DFT results

We ran HSE12 on the (101) surface plane of W3Ta2 [P4/mmm, No. 123] (12.5 Å film) (remark: doubtful: it includes the strain energy of another functional's geometry) and found that its surface energy σ is 4.0 J/m2.

We ran DFT (PBEsol) on Hg2Zn3Te5 [Cm] and found that its computed band gap is 0.3 eV.

We ran hybrid DFT (HSE06) on the (11-20) surface plane of Al4GaAsSb4 [R3m, No. 160] (8.6 Å film) and found that its computed band gap is 1.4 eV.

We ran DFT (LDA) on the (100) surface plane of AlZn2Cu [Pmmn, No. 59] (8.6 Å film) (remark: doubtful) and found that its average DOS within approximately ±0.2 eV of the Fermi level is 0.270 states/eV per atom.

When Au_Pt in PtRhSi [F-43m, No. 216] (1 in 8) is calculated with DFT (r2SCAN), the average DOS within approximately ±0.4 eV of the Fermi level is 0.294 states/eV per atom.

We ran DFT (r2SCAN) on the (10-10) surface plane of AlPtTh [P-62m, No. 189] (18.7 Å film) and found that its surface energy σ is 1.6 J/m2.

When FeSbSe [P21/c] is calculated with WC (remark: doubtful: it includes the strain energy of another functional's geometry), the heat of formation is -0.4 eV atom⁻¹.

We ran DFT (PBEsol) on the (010) surface of Ca3Ni2Ga3 [C2/m] (6.1 Å film) and found that its surface energy σ is 1.3 J/m2.

We ran DFT (r2SCAN) on Au_Pd in Ni6Pd [I4/mmm, No. 139] (1 in 5) and found that its a-axis lattice constant is 2.549 Å, its lattice parameter c is 24.37 Å, its average nearest-neighbor distance at the 12-coordinate dopant site is 2.632 Å and its lattice volume change on a per-atom basis is 0.677 %.

When AlAu3 [Fmmm, No. 69] is calculated with DFT (PBEsol) (remark: doubtful: it relaxed to a cell whose proportions differ from the given one's by over 8%), the computed band gap is 0.0 eV.

We ran hybrid DFT (HSE06) on the (110) surface plane of CoRu4Ta2Ti3 [P4mm, No. 99] (4.3 Å film) (remark: doubtful: it includes the strain energy of another functional's geometry) and found that its surface energy σ is 2.4 J/m2.

We ran SevenNet-l3i5 (machine-learned potential) on Sc6O3N2 [C2/m] and found that its average volume per atom is 12 Å^3/atom.

We ran HISS on Ca_Pt^{0} in PtMg2Ca [Pnma, No. 62] (32-atom cell) and found that its average DOS within approximately ±0.4 eV of the Fermi level is 0.404 states/eV per atom.

When ScRbS2 [R-3m, No. 166] is calculated with PET-OMat-S (machine-learned potential), the average volume per atom is 25 Å^3/atom. In experiments on it, the volume is 23.98 Å³/atom (293 K, diffraction).

When Ag4Si2Te5Se [Cm] is calculated with DFT (PBEsol), the heat of formation is 0.0 eV atom⁻¹.

We ran HISS on the (100) surface of Ir8Rh [I4/mmm] (8.1 Å film) and found that its electron work function is 4.6 eV.

When Pt3TeS2Se3 [P3m1, No. 156] is calculated with HSE12s (remark: doubtful), the average DOS within approximately ±0.4 eV of the Fermi level is 0.119 states/eV per atom.

When the (100) surface of Tl2ZnF4 [I4/mmm] (10.3 Å film) is calculated with optB86b-vdW (remark: doubtful: it includes the strain energy of another functional's geometry), the surface energy σ is 0.4 J/m2.

When SnBi2CaO6 [R3, No. 146] is calculated with TASK, the computed width of the largest electronic gap close to EF is 4.478 eV and the computed energy separation between the highest filled and lowest empty states is 4.478 eV.

We ran vdW-DF-cx on F_i^{0} in ZrV2MgO6 [R3, No. 146] (40-atom cell) and found that its net spin magnetisation per cell is 15 Bohr magnetons and its maximum atom-resolved spin moment is 1.759 Bohr magnetons.

We ran DFT (PBEsol) on NaCu4Se2S2 [P3m1] and found that its average volume per atom is 18 Å^3/atom.

We ran BEEF-vdW on Sc4GaGeC2 [P-6m2] (remark: doubtful: it includes the strain energy of another functional's geometry) and found that its heat of formation is -0.6 eV atom⁻¹.

When NiRuCaSi2 [I-4m2, No. 119] is calculated with DFT (PBEsol), the lowest zone-centre optic mode frequency (negative when imaginary) is 194.2 cm-1.

We ran PBEsol+DMFT on ZnCoSb [F-43m, No. 216] and found that its largest paramagnetic-state d-shell local moment at long times is 0.195 Bohr magnetons and its maximum instantaneous local moment of a d shell is 1.329 Bohr magnetons.